Simulation summary

* Zr4Ru8SnGe3 [Pm-3m, cubic], in the Ti4Ru8SnGe3 lattice: DFT-HSE06 theoretical VBM–CBM gap 0.7 eV
* C6H2Cl2O4 [P2_1/c, monoclinic], (001) in-plane biaxial strain of +1%: HSE06+D3 theoretical direct gap E_g,dir 2.059 eV, E_strained − E_unstrained 0.124 meV per atom, direction-averaged in-plane stress σ_ip (positive for tension) 0.088 GPa
* ordered Mo0.5W2.5Ta [Pm, monoclinic]: HSE03 average volume per atom 16 A^3/atom
* KAlS2 [C2]: PET-MAD-S 1.6 (machine-learned potential) bulk modulus B 18 GPa
* WPt5 [P4/mmm, tetragonal]: DFT-PBEsol density of states within about 0.2 eV of the Fermi energy 1.200 states/eV per atom
* Ga3Al2P4As [R3m, rhombohedral]: AM05 direction-averaged hole mass m_h (harmonic mean) 0.243 m_e
* BaSr3Ti4O12 [Amm2, orthorhombic], in the BaSr3Zr4O12 lattice: LAK theoretical VBM–CBM gap 2.3 eV [measured: Ba0.25Sr0.75TiO3 (alloy, Pm-3m): band gap = 3.4 eV (film, UV-vis spectrophotometry)]
* KNi2Sb2P2 [Immm, orthorhombic], [010]–[001] shear strain: +1.5%: DFT-PBEsol density of states within about 0.2 eV of the Fermi energy 0.415 states/eV per atom, E_strained − E_unstrained 0.310 meV per atom, shear stress τ 0.261 GPa
* Pd5Au [P4/mmm, tetragonal]: PET-OMAD-S (machine-learned potential) bulk modulus B 190 GPa
* WTiSn2Se8 [C2/m]: MACE-MPA-0 (machine-learned potential) average volume per atom 26 A^3/atom
* Ti2V2Si2C [Cm], at 9 GPa: DFT-r2SCAN density of states within about 0.2 eV of the Fermi energy 0.592 states/eV per atom
* TiSnN2H2 [P4mm, tetragonal]: DFT-PBEsol formation energy 0.0 eV/atom
* AuRhGeS4 [Imma, orthorhombic]: DFT-r2SCAN average volume per atom 19 A^3/atom
* TaCo2Cu [Fm-3m, cubic]: DFT-HSE06 average volume per atom 12 A^3/atom
* Ca2TeF2 [P-3m1, trigonal], -1.5% biaxial strain in (11-20), no Poisson relaxation: vdW-DF2 electron effective mass m* 0.49 m_e
* ordered PbSe0.5S0.5 [P4/mmm, tetragonal], (001) in-plane biaxial strain of -0.75%: MACE-MPA-0 (machine-learned potential) E_strained − E_unstrained 1.205 meV per atom, direction-averaged in-plane stress σ_ip (positive for tension) -0.909 GPa